DFT (PBEsol) run on In3Al2P2As3 (R3m), +1% biaxial strain in the (0001) plane, other dimensions held (remark: without LO-TO splitting) finished: highest zone-center phonon = 420 cm-1
hybrid DFT (HSE06) run on MgFe2O3 (C2/m), at 4.5 GPa (remark: not the ground state; doubtful) finished: magnetic moment = 0.00 μB/atom
r2SCAN+rVV10 run on Fe2GaB2 (Cmmm) finished: magnetic moment = 0.61 μB/atom
DFT-LDA run on V8Rh (I4/mmm) (remark: doubtful: it includes the strain energy of another functional's geometry) finished: formation energy = -0.16 eV/atom
PET-OMAD-S+D3(BJ) (machine-learned potential) run on CsMgAgS2 (Cmme) finished: lowest optical phonon at the zone centre (negative if imaginary) = 28.49 cm⁻¹
r2SCAN+rVV10 run on SnWS4 (Cm) finished: calculated band gap = 0.00 eV
DFT (r2SCAN) run on AlB2-type HfB2 finished: resistivity from phonons at 300 K (in the basal plane) = 4.690 μΩ cm, resistivity from phonons at 300 K (along c) = 5.696 μΩ cm, electron-phonon coupling constant λ = 0.134, electrons' mean free path at 300 K = 45.77 nm [observed: resistivity = 10 μΩ cm, resistivity = 9.09 μΩ cm]
r2SCAN+D4 run on SrCdO2 (P3_121) (remark: doubtful) finished: hole mass (harmonic mean over directions) = 3.494 m_e
hybrid DFT (HSE06) run on Hf3Zr2TiAu3Cu3 (Cmm2) finished: volume = 18.0 Å³/atom
AM05 run on SrAlGa4 (P6/mmm) (remark: doubtful) finished: density of states within about 0.2 eV of the Fermi level = 0.351 states/eV per atom
rSCAN run on BaAsH (P2_1/m) finished: volume = 26.4 Å³/atom
PET-OMat-S (machine-learned potential) run on Zr4MoAl3 (I4/mmm) finished: elastic constant C44 = 85.30 GPa, Poisson's ratio (Hill average) = 0.369, longitudinal speed of sound in a polycrystal = 5.123 km/s, transverse speed of sound in a polycrystal = 2.333 km/s, elastic Debye temperature = 292.3 K
M11 run on K2HgSiSe4 (I-42m) finished: calculated smallest direct gap = 7.188 eV
DFT (r2SCAN) run on gamma-P3N5 (Imm2) finished: longest distance from N to its first shell of neighbours = 1.741 Å
PET-OMAD-S (machine-learned potential) run on Ta2O5 (Cmmm) finished: volume = 13.8 Å³/atom [observed: Ta2O5 (Pmmm): volume = 12.73 Å³/atom (diffraction)]
DFT (r2SCAN) run on B2 MnPd (Pm-3m), +5.4% shear strain between [110] and [001] (remark: not the ground state) finished: lowest optical phonon at the zone centre (negative if imaginary) = 182.7 cm⁻¹
r2SCAN+rVV10 run on Fe8Co2SnSi (I4/mmm) finished: magnetic moment = 2.00 μB/atom
DFT (PBEsol) run on CaRuO4 (I4_1/a), +1% equibiaxial strain in (001) finished: volume = 12.8 Å³/atom
rSCAN run on Ge5SiN8 (F-43m) (remark: doubtful) finished: hole mass (harmonic mean over directions) = 0.702 m_e
revM11 run on YScIn2N4 (P4/mmm), +3.6% biaxial strain in the (001) plane (remark: doubtful) finished: calculated band gap = 5.14 eV
DFT (PBEsol) run on HfV3N4 (Pmm2), constrained to the HfNb3N4 lattice finished: density of states within about 0.2 eV of the Fermi level = 0.549 states/eV per atom, spin polarisation near the Fermi level = -7.49 %, largest spin moment on one atom = 0.402 μB
DFT (r2SCAN) run on ZrAuCu4 (F-43m), +0.8% biaxial strain in the (111) plane finished: volume = 13.9 Å³/atom
optB88-vdW run on Na2HgGeSe4 (I-42m) finished: calculated band gap = 1.15 eV
r2SCAN+SOC run on TiAuB (Cmcm) finished: density of states within about 0.2 eV of the Fermi level = 0.341 states/eV per atom